[DFT-LDA] MnZn [Pm-3m]: volume = 12.0 Å³/atom [measured: volume 14.47 Å³/atom (diffraction)]
[r2SCAN meta-GGA] rhombohedral Nb₂LiNaO₆ [R3], under uniaxial strain of -2.4% in the [0001] direction: electron effective mass = 1.45 m_e
[DFT-LDA] hexagonal WSeTe [P6̄m2] (remark: without LO-TO splitting): highest zone-center phonon = 298 cm-1
[RPBE] tetragonal Ni₂Pt₃Co₂Ru [P4mm]: volume = 13.4 Å³/atom
[DFT (PBE)] HfWO5 [Pmn21] (remark: doubtful): hole mass (harmonic mean over directions) = 4.082 m_e
[optB88-vdW] rhombohedral Al₅P₂As₃ [R3m]: computed band gap = 1.39 eV
[DFT-LDA] orthorhombic ZnMgO₂ [Pmmn], biaxial ε∥ = -1%, (010) plane: computed band gap = 2.46 eV [measured: Mg0.5Zn0.5O (alloy): band gap 4.5 eV (film, metastable solid solution)]
[HSE03] VZrTiS6, sheet (remark: doubtful: this k-mesh is coarse for a metal): work function = 6.46 eV
[DFT (PBEsol)] trigonal Zn₂STe [P3m1]: hole mass (harmonic mean over directions) = 0.220 m_e
[DFT (PBE)] trigonal SnZrHfO₆ [P3m1], at p = 10 GPa: hole mass (harmonic mean over directions) = 0.975 m_e
[r2SCAN meta-GGA] monoclinic Ag₂Te, biaxial ε∥ = -0.75%, (001) plane: longest distance from Te to its first shell of neighbours = 3.164 Å, strain normal to the (001) plane = 0.804 %
[SevenNet-0 (machine-learned potential)] SnGe2Si2 [Cm]: lowest optical phonon at the zone centre (negative if imaginary) = 56.21 cm⁻¹
[r2SCAN meta-GGA] SiO2 [P3121], +3.6% biaxial strain in the (0001) plane, other dimensions held: energy relative to the unstrained cell = 8.758 meV/atom, mean in-plane stress, positive in tension = 2.836 GPa
[r2SCAN meta-GGA] hexagonal Al₃Ta₂C₄ [P6₃/mmc], biaxial ε∥ = -1%, (112̄0) plane: volume = 11.0 Å³/atom
[PET-OMat-S (machine-learned potential)] tetragonal SrC2 [I4/mmm]: volume = 19.2 Å³/atom [measured: volume 19.09 Å³/atom (diffraction)]
[MACE-MPA-0 (machine-learned potential)] rhombohedral ZnPbSeTe [R3m]: volume = 34.5 Å³/atom
[revPBE] monoclinic Al₂GaScN₄ [Pm], biaxial ε∥ = +4.5%, (010) plane (remark: doubtful): hole mass (harmonic mean over directions) = 1.290 m_e
[DFT (PBEsol)] monoclinic Al₅Mg₃ [P2/m]: computed band gap = 0.00 eV
[PET-OMat-S (machine-learned potential)] tetragonal CuZr₂ [I4/mcm]: volume = 19.1 Å³/atom [measured: CuZr2 (I4/mmm): volume 19.33 Å³/atom (diffraction)]
[PET-OMAD-S (machine-learned potential)] GaBSb2 [R3m] (remark: without LO-TO splitting): highest zone-center phonon = 544 cm-1
[r2SCAN+rVV10] orthorhombic Al₂Rh₄NbTi [Pmm2], with the lattice vectors of TiNbCo₄Al₂: density of states within about 0.2 eV of the Fermi level = 0.572 states/eV per atom
[DFT-LDA] orthorhombic VTi₂WO₈ [Cmm2] (remark: doubtful): volume = 10.2 Å³/atom
[MACE-MPA-0+D3(BJ) (machine-learned potential)] monoclinic Mg₄GeSnO₈ [P2/m]: bulk modulus = 145 GPa
[PET-MAD-S 1.6 (machine-learned potential)] monoclinic WPb₂O₅ [C2/m]: volume = 17.6 Å³/atom
[DFT (PBEsol)] CoNi2Al3 [P4/mmm]: density of states within about 0.2 eV of the Fermi level = 0.487 states/eV per atom
[BLYP] rhombohedral AuCuO₂ [R3̄m] (remark: doubtful: the run may have ended in a false, metastable or unconverged electronic or spin state): density of states within about 0.2 eV of the Fermi level = 0.961 states/eV per atom, mean Fermi velocity = 2.577 10⁵ m/s, largest spin moment on one atom = 0.000 μB
[MACE-MPA-0 (machine-learned potential)] Ga₂SeS, nanosheet (remark: without LO-TO splitting): highest zone-center phonon = 305 cm-1
[DFT (PBEsol)] trigonal Al₂InP₃ [P3m1], biaxial ε∥ = -2.4%, (0001) plane: electron effective mass = 0.33 m_e
[GFN1-xTB (tight binding)] β-tin Si [I41/amd]: volume = 16.8 Å³/atom [measured: Si (Fd-3m): volume 20.02 Å³/atom (diffraction)]
[PET-OMat-S (machine-learned potential)] In7GaAs6Sb2 [Pm]: lowest optical phonon at the zone centre (negative if imaginary) = 36.46 cm⁻¹
[r2SCAN+D3(BJ)] tetragonal CuNaF₂ [P4/mmm] (remark: doubtful: it includes the strain energy of another functional's geometry): formation energy = -1.96 eV/atom
[AM05] trigonal PtTa₄C₄Sn [P3m1]: density of states within about 0.2 eV of the Fermi level = 0.591 states/eV per atom